DFT results

Compound & Symmetry & Case & experiment & Functional & Remark & Average electron effective mass [m_0] \\
\hline
C$_{2}$N$_{4}$O$_{4}$S$_{3}$ & C2/c, monoclinic & under an applied pressure of 4.5 GPa & - & r2SCAN+D3(BJ) & - & 2.30 \\
CSe2 & P42/mnm & at 3 GPa & - & HSE06+D3 & - & 0.62 \\
KSrBi & P4/nmm, tetragonal & - & - & HSE06 & - & 0.17 \\
RbPbCl$_{3}$ (rubidium lead trichloride) & R$\bar{3}$, rhombohedral & - & - & PBEsol & - & 0.81 \\
Rb$_{3}$RhH$_{6}$ & Fm$\bar{3}$m, cubic & - & - & mBEEF & - & 0.58 \\
La2SiO5 & C2/c & +3% biaxial strain in the (001) plane, other dimensions held & - & r²SCAN & - & 0.75 \\
zinc-blende cadmium selenide & F$\bar{4}$3m, cubic & - & CdSe (F-43m): electron mass 0.119 m_e (film, doped, 10.5 nm, 4.2 K, cyclotron resonance) & SCAN & - & 0.09 \\
C$_{3}$H$_{12}$AlN & R3m, rhombohedral & under an applied pressure of 1 GPa & - & optB88-vdW & doubtful & 1.78 \\
Cd2HgZnS4 & R3m & - & - & PBEsol & - & 0.08 \\
N (nitrogen) & P$\bar{1}$, triclinic & under uniaxial strain of +1.5% in the [010] direction, other dimensions fixed & - & HSE06+D3(BJ) & - & 1.22 \\
AgAu$_{3}$Al$_{4}$O$_{8}$ & Imm2, orthorhombic & - & - & HLE17 & - & 0.53 \\
ilmenite-type zinc metatitanate & R$\bar{3}$, rhombohedral & under uniaxial strain of +1% in the [0001] direction, other dimensions fixed & - & r²SCAN & doubtful & 3.13 \\